Calculated properties

crystal; symmetry; case; functional; remark; result; experiment
KEuAu₂As₂; P-3m1; -; PBE; -; largest atomic spin magnetic moment 6.882 μ_B; -
cuprite (cuprous oxide); -; +3% (001) biaxial strain; rigid-ion Morse (force field); -; V/N 12.8 Å³ per atom; unstrained Cu2O (Pn-3m): volume 12.97 Å³/atom (diffraction)
B2 nickel monoaluminide; Pm-3m; -2% strain applied along the [111] axis; PBEsol; -; V/N 11.6 Å³ per atom; unstrained NiAl (Pm-3m): volume 11.96 Å³/atom (diffraction)
Mg₂Zn₃O₅; Cm; -; mBJ; doubtful; directionally averaged hole effective mass (harmonic mean) 1.276 m0; -
RuFe₂Co; P4/mmm; -; PBE; -; heat of formation 0.09 eV per atom; -
MAX-phase Mo₂GaC; -; -2.4% strain applied along the [1-100] axis; PBEsol; -; V/N 12.9 Å³ per atom; -
hcp Ru; P63/mmc; at 8 GPa; EAM (force field); -; V/N 13.4 Å³ per atom; Ru (P63/mmc) at ambient pressure: volume 13.55 Å³/atom (diffraction)
BeCd₄Se₂Te₃; Cm; ε = +2% along [001], all other strain components zero; r2SCAN; -; "mean nearest-neighbour distance 2.589 Å; d_min(Cd–first shell) 2.680 Å; d_max from Cd to its first coordination shell 2.862 Å"; -
Sn₃SiO₈; R-3; +1.6% (0001) biaxial strain; HSE06@PBE; -; calculated band gap Eg 2.67 eV; -
titanium orthosilicate; P6₃; -; PBEsol; doubtful; "unit-cell parameter c 9.121 Å; ⟨dNN⟩ (Ti site, 4-fold coordination) 1.797 Å"; -
Pb₂MgSeTe₂; P-3m1; -; PET-OMat-S (machine-learned potential); without LO-TO splitting; top zone-centre optical mode 202 1/cm; -
Ti₂CrAg₂; I4/mmm; at a pressure of 7.5 GPa; PBEsol; -; V/N 15.5 Å³ per atom; -
cubic barium titanate; Pm-3m; input space group Pmmm, No. 47; PBE0; -; calculated Eg (direct) 3.964 eV; band gap 3.41 eV (thermal gap from high-temperature equilibrium conductivity (above 600 C), conductivity minimum vs PO2)
tetragonal silicon disulfide; -; +1.5% (001) biaxial strain; PET-OMat-S (machine-learned potential); -; lowest zone-centre optic mode frequency (negative when imaginary) 128.8 1/cm; -
B2 RuAl; Pm-3m; -; PET-OMAD-S (machine-learned potential); -; V/N 13.2 Å³ per atom; volume 13.39 Å³/atom (diffraction)
MgZn4S4Se; R3m; +4.5% uniaxial strain along [0001], other dimensions held; PBE; -; CBM effective mass 0.16 m0; -
BiSbSe₃; R3m; at a pressure of 4 GPa; PBEsol; -; electronic density of states near the Fermi level (within about 0.2 eV) 0.187 states/eV per atom; -
Ga3Al5N8; Cm; -1% biaxial strain in the (001) plane; PBEsol; -; "directionally averaged hole effective mass (harmonic mean) 0.636 m0; energy relative to the unstrained structure 2.742 meV atom⁻¹; average in-plane normal stress (+ tensile, − compressive) -3.981 GPa"; -
CsW₃Cl₉; P-3; +1.6% (0001) biaxial strain; PBEsol; -; "energy relative to the unstrained structure 0.394 meV atom⁻¹; average in-plane normal stress (+ tensile, − compressive) 0.249 GPa"; -
SnGeSi₅C₅; Cm; +1% (001) biaxial strain; PBEsol; -; V/N 17.0 Å³ per atom; -
ZrAu₂; I4/mmm; -; PBEsol; -; V/N 18.2 Å³ per atom; -
lithium iron phosphate; Fdd2; -; PBE0; -; magnetic moment per atom 0.57 μ_B/atom; LiFePO4 (orthorhombic olivine, Pnma): saturation moment per atom 0.6286 μB (single crystal, in a saturating field, 5 K, pulsed-field magnetization)
scandium phosphide; P6₃/mmc; -; rSCAN; -; electronic density of states near the Fermi level (within about 0.2 eV) 0.123 states/eV per atom; -
Lu₂Sc₂InGa₂N₇; Imm2; -; HSE06; -; calculated Eg (direct) 2.259 eV; -